- bismuth sulfide iodide (BiSI) [Pnma, orthorhombic], (010) face, 4.2 Å film: HSE06@PBE calculated Eg (direct) 2.624 eV [experiment: bulk BiSI (Pnma): smallest direct gap 1.63 eV (room-temperature photoluminescence peak)]
- rhombohedral antimony(III) selenide, freestanding sheet, 1 layer: rev-vdW-DF2 electron affinity 5.0 eV [experiment: Sb2Se3 (Pnma): electron affinity 4.15 eV]
- MoTe2 [P21/m]: r2SCAN+D3(BJ) density of states within about 0.4 eV of the Fermi energy 0.300 states/eV per atom
- InGaPSb [P3m1], (11-20) surface, 4.2 Å film: PBE electron affinity 3.7 eV
- Ti6Ir7Al16 [Fm-3m], neutral Ti-on-Ir antisite (site 2 of 2), 29-atom cell, from the pure elements: PET-OMat-S (machine-learned potential) formation enthalpy 3.3 eV
- Hf2SrBaO6 [Amm2, orthorhombic]: MACE-MPA-0 (machine-learned potential) ΔEf -3.5 eV/atom
- TiTa2C3 [Immm, orthorhombic], (001) face, 14.1 Å film: MACE-MPA-0 (machine-learned potential) surface formation energy 3.2 J m-2
- Zn5HgS5Te [P3m1, trigonal], neutral vacant sulfur site (VS) (site 5 of 5), 36-atom cell: PBE (remark: doubtful) net μ_spin per cell 0.125 Bohr magnetons, maximum atom-resolved spin moment 0.010 Bohr magnetons
- Ni2Fe3 [C2/m, monoclinic], (100) face, 11.3 Å film: SevenNet-0 (machine-learned potential) (remark: doubtful) surface formation energy 1.3 J m-2
- MoWS4 [Cm, monoclinic], freestanding sheet, 1 layer: vdW-DF-cx electron affinity 4.2 eV
- rutile-type iridium dioxide, (001) face, 7.9 Å film: PBE work function 4.9 eV
- HfMoN2 [P-6]: rSCAN density of states within about 0.4 eV of the Fermi energy 0.188 states/eV per atom